Simulation summary

When a Sb_{Ta} center in hexagonal TaMoS₂Te₂ in P6̄m2 (1 in 4) is calculated with DFT-PBE (remark: doubtful: it includes the strain energy of another functional's geometry), the substitution energy is 1.3 eV.

When tetragonal LiGaO₂(001) surface in I4₁/amd (4.3 Å film) is calculated with DFT-HSE06, the electron affinity (EA) is 4.3 eV.

We ran HSEsol on a neutral Sn-on-Bi antisite in a sheet of SnBiSbTe4 (28-atom cell) and found that its calculated largest energy gap near the Fermi level is 0.657 eV and its calculated energy gap between occupied and unoccupied states is 0.000 eV.

When orthorhombic FePd₃ in Pmmm is calculated with MEAM (force field), the mean atomic volume is 14 Å³/atom.

We ran rev-vdW-DF2 on WC-type NbN and found that its density of states N(E) averaged over approximately E_F ± 0.4 eV is 0.126 states/eV per atom.

We ran DFT-r2SCAN on a neutral Va_{F} center in cubic CoTiF₆ in Fm3̄m (32-atom cell) (remark: not the ground state) and found that its density of states N(E) averaged over approximately E_F ± 0.4 eV is 0.381 states/eV per atom, its electron spin polarization in an energy window around E_F is -62.62 %, its net spin magnetisation per cell is 11 μB and its maximum local spin moment is 2.544 μB.

We ran DFT-PBE on trigonal ordered CdS₀.₅Se₀.₅(112̄0) surface in P3m1 (8.6 Å film) and found that its surface energy γ is 0.3 J m⁻².

When the (100) surface of LiFeP in P4/nmm (9.1 Å film) is calculated with DFT-PBEsol (remark: doubtful), the average nearest-neighbor distance is 2.314 Å, the film thickness (nucleus to nucleus) is 7.343 Å and the shortest interatomic distance is 2.130 Å.

When orthorhombic Sr₃As₄ in Fdd2 is calculated with SevenNet-l3i5 (machine-learned potential), the mean atomic volume is 29 Å³/atom. In the lab, Sr3As4 (Fdd2) shows a volume of 28.30 Å³/atom (diffraction).

When the (001) surface of InAs in Pa-3 (11.1 Å film) is calculated with r²SCAN+D4 (remark: doubtful: it includes the strain energy of another functional's geometry), the surface energy γ is 0.6 J m⁻². As measured, InAs (F-43m) has a surface energy of 0.43 J/m² (single crystal, (110) face, indentation).

We ran DFT-PBE on InGa2Al3P2N4 in Cm (remark: doubtful: it includes the strain energy of another functional's geometry) and found that its E_f is -0.4 eV per atom.

We ran MEAM (force field) on orthorhombic Fe₃Co₂Ni(010) surface in Cmmm (17.5 Å film) and found that its surface energy γ is 2.3 J m⁻².

We ran DFT-PBEsol on cubic MnGa(001) surface in P2₁3 (4.7 Å film) and found that its surface energy γ is 1.4 J m⁻².

We ran rev-vdW-DF2 on alpha-PbO in P4/nmm and found that its hole effective mass m_h* harmonically averaged over directions is 3.061 m0.

We ran PBE+D3(BJ) on hexagonal MgBC in P6̄m2 and found that its density of states N(E) averaged over approximately E_F ± 0.2 eV is 0.162 states/eV per atom and its avg. Fermi velocity v_F is 11.82 10⁵ m/s.

We ran DFT-PBEsol on rhombohedral RuNiSi₄(112̄0) surface in R3̄m (3.9 Å film) and found that its surface energy γ is 1.5 J m⁻².

We ran PBE+D3(BJ) on monoclinic ordered SnS₁.₄Se₀.₆ in Cm and found that its calculated E_g is 0.7 eV. In the lab, SnS1.4Se0.6 (alloy, P-3m1) shows a band gap of 1.65 eV (300 K, optical absorption).

When rhombohedral Al₇P₂As₂Sb₃ in R3m is calculated with MACE-MPA-0 (machine-learned potential), the elastic stiffness coefficient c44 is 27.31 GPa, the VRH Poisson's ratio is 0.315 and the Vickers hardness (empirical model) is 4.462 GPa.

When zincblende Si₀.₅Ge₀.₅(110) surface (9.8 Å film, hydrogen-capped) is calculated with HSE06@PBE, the calculated smallest direct gap is 1.670 eV.

When trigonal PtCrSb₂(101̄0) surface in P3̄m1 (7.1 Å film) is calculated with DFT-PBEsol, the surface energy γ is 0.9 J m⁻².

We ran DFT-PBEsol on AuCuSn2 in P312 and found that its mean atomic volume is 20 Å³/atom.

When hexagonal ordered TiSe₀.₅S₀.₅(112̄0) surface in P6̄m2 (9.8 Å film) is calculated with DFT-PBEsol, the calculated E_g is 0.0 eV.

When monoclinic Sc₃In₂GaN₆ in C2/m is calculated with PBE0, the calculated E_g is 3.8 eV.

We ran DFT-r2SCAN on monoclinic InGa₃As₃Sb in Cm and found that its hole effective mass m_h* harmonically averaged over directions is 0.064 m0.